compound & space group & case & functional & remark & result & measured \\
\hline
Zn3TeS2 & Fdd2 & - & strained cells' levels (r2SCAN, without spin-orbit coupling) & - & electrons' deformation potential 6.4 eV & - \\
UNi4Pt & F-43m & (331) surface & DFT (r2SCAN) & - & surface energy 2.3 J/m² & - \\
Ba2TiSi2O8 & P4bm & - & r2SCAN+U & - & shear modulus 40 GPa; Young's modulus 106 GPa & shear modulus 42.1 GPa (fresnoite, 298 K, isotropic average, constant electric field) \\
Cd1 Hg2 Te3 & Imm2 & - & HSE06+D3 & - & calculated least direct gap 0.57 eV; calculated band gap with spin-orbit coupling 0.27 eV; density 7.41 g/cm³; energy above competing phases 4 meV/atom & - \\
V$_{5}$SiB$_{2}$ T2 phase & - & - & DFT (PBEsol) & - & bulk modulus 240 GPa & - \\
BaCu2Se2 & Pnma & - & perturbation theory (r2SCAN) & - & electronic permittivity, as AMSET was given it 9.0 & - \\
ordered CdSiSb$_{0.5}$As$_{1.5}$ & C2 & - & r2SCAN's bands fitted to HSE06's (with spin-orbit coupling) & - & band gap of the bands used, in HSE06 with spin-orbit coupling 1.05 eV & - \\
ordered GaSb$_{0.75}$As$_{0.25}$ & P$\bar{4}$3m & - & r2SCAN+rVV10 & - & volume 27 Å³ per atom & - \\
Al1 O5 Sr1 Ta1 & C2/c & - & r2SCAN+rVV10 & - & bulk modulus 130 GPa & - \\
Ag1 Sc2 Si2 (301) & P4/mbm & - & DFT (PBEsol) & - & surface energy 1.6 J/m² & - \\
TiPbSi & C2/c & - & DFT (r2SCAN) & - & calculated band gap 0.0 eV & - \\
Co7 Ni3 & Amm2 & - & DFT (r2SCAN) & - & width of the hyperbolic range of photon energy 0.00 eV; chroma C* 4; lightness L* 82; redness a* 4; yellowness b* 0.0; least plasma energy over polarisations 6.78 eV & - \\
Ge3 In1 Pr4 & Pmm2 & - & DFT (r2SCAN) & - & formation energy -0.9 eV per atom & - \\
Ac1 Sb1 & Fm$\bar{3}$m & - & hybrid DFT (HSE06) & - & calculated least direct gap 0.68 eV & - \\
Fe2TiGa & Fm-3m & - & revTPSS & - & net magnetic moment 0.2 μB per atom & - \\
Rh4Zn3Sn & Im-3m & - & DFT (r2SCAN) & - & formation energy -0.5 eV per atom & - \\
DyIrGe & Pnma & - & DFT (r2SCAN) & - & volume 19 Å³ per atom & - \\
Ba2 N1 & R$\bar{3}$m & - & rev-vdW-DF2 & - & volume 34 Å³ per atom & volume 35.03 Å³/atom (293 K, diffraction) \\
Ba3 O7 Ti2 & I4/mmm & - & DFT (r2SCAN) & - & net magnetic moment 0.0 μB per atom & - \\
MgPt3Ga3 & Ia-3d & - & DFT (r2SCAN) & - & bulk modulus 152 GPa & - \\
Hf4NbGe4 & Pnma & (101) surface & DFT (r2SCAN) & - & surface energy 1.7 J/m² & - \\
Co1 Ru1 & Pmma & - & r2SCAN, with independent particles & - & film's extinction coefficient k at 193 nm 2.22; film's refractive index n at 193 nm 0.92; thickness for an optical density of 3 at 193 nm 51 nm & - \\
Bi2 Pb2 S1 Te4 & P$\bar{3}$m1 & - & AMSET without the carriers' screening of phonons (r2SCAN's bands fitted to HSE06's, with spin-orbit coupling) & - & mobility of electrons at 600 K by AMSET 69 cm²/(V s); peak power factor with electrons at 600 K by AMSET 26.3 μW/(cm K²); Seebeck coefficient with 10¹⁹ electrons per cm³ at 600 K by AMSET -250 μV/K; peak figure of merit with electrons at 600 K for an assumed lattice 0.50; mobility of electrons at 600 K by AMSET along the second-best axis 96 cm²/(V s); rate at which polar phonons scatter electrons in the pure crystal at 600 K 102.4 per ps & - \\
Ga1 Ho3 S6 & Cmc2$_{1}$ & - & DFT (r2SCAN) & - & formation energy -2.0 eV per atom & - \\
Cu1 Mn1 O2 & C2/m & - & PBEsol, on the structure from r2SCAN & - & electronic permittivity in PBEsol 10.98 & - \\
Ba1 Si1 & Cmcm & - & DFT (r2SCAN) & - & shear modulus 21 GPa; Young's modulus 53 GPa & - \\
Ni1 V3 & Pm$\bar{3}$n & - & DFT (r2SCAN) & - & net magnetic moment 0.0 μB per atom & - \\
CsErTe2 & P63/mmc & - & hybrid DFT (HSE06) & 4f levels left out & calculated least direct gap 2.72 eV; calculated band gap with spin-orbit coupling 1.66 eV & - \\
Ga3 Os1 U1 & Pm$\bar{3}$m & - & DFT (r2SCAN) & - & calculated band gap 0.0 eV & - \\
Rb2Sn3O7 & Pnma & - & DFT (r2SCAN) & - & density 5.97 g/cm³; energy above competing phases -38 meV/atom; cohesive energy 4.45 eV/atom & - \\
marcasite-type NiSe$_{2}$ & Pnnm & - & DFT (r2SCAN) & - & net magnetic moment 0.0 μB per atom & - \\
Gd2HgO4 & P-3m1 & - & DFT (r2SCAN) & - & shear modulus 18 GPa; Young's modulus 52 GPa & - \\